Q: What does HSE12s+SOC give for Cu₂Ge₂ScY (space group P3m1, No. 156)?
A: The density of states N(E) averaged over approximately EF ± 0.2 eV is 0.127 states/eV per atom.

Q: What does PET-OMat-S (machine-learned potential) give for Ca4Pd4LiZn (space group C2/m)?
A: The heat of formation is -0.65 eV/atom.

Q: What does r²SCAN give for CsTlIn2I4 (space group P2/m) (+0.5% uniaxial strain along [010])?
A: The cell volume per atom is 46.9 Å3/atom.

Q: What does HSE give for CSi (space group P3m1, No. 156) ([112̄0] axis strained uniaxially by +1.5%) (remark: without LO-TO splitting)?
A: The top zone-centre optical mode is 953 cm-1.
As measured, unstrained CSi (3-layer polytype, F-43m) has a highest zone-centre phonon of 795 cm⁻¹ (Raman).

Task: estimate the PET-MAD-S 1.6 (machine-learned potential) result for BaInPd (space group P6̄m2, No. 187).
Answer: lowest zone-center optical phonon frequency (negative if imaginary) 65.12 cm-1

Q: What does HISS+SOC give for Au₂GeTe₄Zn (space group I4̄, No. 82) (remark: doubtful: the gap is so narrow that the bands may be inverted)?
A: The mh* (harmonic average over directions) is 0.047 m₀.

Task: estimate the MACE-MPA-0 (machine-learned potential) result for MoCo (space group Pmma) (remark: without LO-TO splitting).
Answer: top zone-centre optical mode 208 cm-1

Q: What does AM05 give for F₃Li₂Rb (space group Immm, No. 71) (remark: doubtful: it relaxed to a cell whose proportions differ from the given one's by over 8%)?
A: The heat of formation is -3.01 eV/atom.

Q: What does HSE12 give for AlGaMgS₂SeTe (space group P1, No. 1) (+0.8% equibiaxial strain in (001))?
A: The computed electronic band gap is 3.27 eV.

Task: estimate the PET-OMAD-S (machine-learned potential) result for GeMgN₂ (space group R3̄m, No. 166).
Answer: directionally averaged lattice thermal conductivity κL at room temperature 20.29 W/(m·K), κL perpendicular to c at room temperature 21.75 W/(m·K), κL,c(300 K) 17.39 W/(m·K) and average lattice thermal conductivity of the isotopically pure crystal at room temperature 21.50 W/(m·K)

Q: What does r²SCAN give for In₂S₂Se₂Zn (space group P1, No. 1) (at 2 GPa)?
A: The cell volume per atom is 24.6 Å3/atom.

Q: What does vdW-DF2 give for Cu₂S₄SnZn (space group I4̄, No. 82) ([001] axis strained uniaxially by -3%)?
A: The cell volume per atom is 22.1 Å3/atom.
When unstrained Cu2S4SnZn (I-4) is measured, the volume is 20.02 Å³/atom (293 K, diffraction).

Q: What does LDA give for η-Mn₃N₂ ([001] axis strained by -2.4%, remaining dimensions unchanged)?
A: The net magnetization is 0.00 μB per atom.

Q: What does r²SCAN give for Cd₆O₈Zr (space group Fm3̄m, No. 225)?
A: The lowest zone-center optical phonon frequency (negative if imaginary) is 55.76 cm-1 and the ne − no is 0.000.

Task: estimate the r²SCAN+SOC result for ordered Ba₀.₅Sr₀.₅ (space group P6₃/mmc, No. 194) (remark: doubtful).
Answer: average vF 2.299 10⁵ m/s

Q: What does HSE give for Ca₂NiRh₃ (space group R3̄m, No. 166)?
A: The lowest zone-center optical phonon frequency (negative if imaginary) is 100.8 cm-1.